Computed values

| compound | symmetry | system | functional | remark | result | measured |
|---|---|---|---|---|---|---|
| Mo2VN (molybdenum vanadium nitride) | #194 | - | PBEsol | - | volume 12.6 Å³ per atom | - |
| RbKBrI | #123 | - | LDA | - | elastic Debye temperature 146.1 K | - |
| VSe (vanadium selenide) | #194 | +1% biaxial strain in the (0001) plane | TASK | not the ground state | density of states within about 0.2 eV of the Fermi level 0.238 states/eV per atom; mean Fermi velocity 1.629 10⁵ m/s; spin polarisation near the Fermi level 100 %; largest spin moment on one atom 2.785 μB | - |
| intermetallic AuIn2SnBi | #156 | - | PET-OMat-S (machine-learned potential) | - | bulk modulus 40 GPa | - |
| GeH3Cl | #36 | at 2 GPa | HSE06+D3 | - | calculated band gap 5.98 eV | - |
| hexagonal La2O3 | P-3m1 | - | PBEsol | doubtful | mean electron mass 1.28 electron masses | - |
| PbCdSeTe | P2/m | - | PET-OMat-S (machine-learned potential) | - | lowest optical phonon at the zone centre (negative if imaginary) -48.39 cm⁻¹ | - |
| intermetallic Fe3MnNi8 | #12 | - | PBEsol | - | net moment 1.34 μB per atom | - |
| BiInSb2Te6 | #5 | C2 order with 54% unlike pairs | r2SCAN | - | density of states within about 0.4 eV of the Fermi level 0.416 states/eV per atom | - |
| RhSnS (rhodium tin sulfide) | #14 | - | HSE06 | - | calculated smallest direct gap 0.911 eV; median energy of the optical transitions 2.846 eV | - |
| ZrVS3Se | Pm | - | rVV10 | - | shortest distance from V to its first shell of neighbours 2.422 Å; longest distance from V to its first shell of neighbours 2.520 Å | - |
| CO2 | Pa-3 | - | HSE06+D3 | - | calculated band gap 8.57 eV | - |
| V3C (vanadium carbide) | #63 | - | PET-OMAD-S (machine-learned potential) | - | shear modulus (Hill average) 107.7 GPa; Young's modulus (Hill average) 281.2 GPa; Poisson's ratio (Hill average) 0.305; longitudinal speed of sound in a polycrystal 7.688 km/s; transverse speed of sound in a polycrystal 4.069 km/s; elastic Debye temperature 618.0 K | - |
| Rh3Pt2 | R-3m | - | PBEsol | - | calculated band gap 0.00 eV | - |
| Y3GaO6 (yttrium gallium oxide) | #36 | at 5 GPa | PBEsol | doubtful | hole mass (harmonic mean over directions) 1.807 m_e | - |
| Sr4Hf3RuO12 | P4/mmm | - | PBEsol+DMFT | - | largest lasting moment of a d shell in the paramagnet 1.487 μB; largest instantaneous moment of a d shell 1.954 μB; mass enhancement of the quasiparticles 3.824 | - |
| C6H8P8S8 | C2/m | at 3 GPa | TASK | - | density of states within about 0.4 eV of the Fermi level 0.137 states/eV per atom | - |
| Co4AlB | I422 | spins 120° spiral | SOGGA | - | calculated band gap 0.00 eV | - |
| intermetallic HfGa2 | #63 | - | SevenNet-0 (machine-learned potential) | - | volume 18.1 Å³ per atom | HfGa2 (I41/amd): volume 17.36 Å³/atom (diffraction) |
| In2F3 (indium fluoride) | #12 | - | r2SCAN | - | volume 18.0 Å³ per atom | - |
| hexagonal perovskite BaNiO3 | - | - | PBEsol | - | mean electron mass 1.28 electron masses | - |
| anatase-type SnO2 | I41/amd | on the lattice of ZrO2 | optB88-vdW | - | calculated band gap 0.85 eV | SnO2 (phase not stated): band gap 3.5 eV (approximate value, undoped n-type) |
| Ga4N3P | #160 | - | r2SCAN | - | volume 13.4 Å³ per atom | - |
| Ca3Hg2As4 | C2/m | on the lattice of Ca3Zn2As4 | r2SCAN | - | mean distance to the nearest neighbour 2.712 Å; mean distance from the Hg site to its 4 nearest neighbours 2.713 Å | - |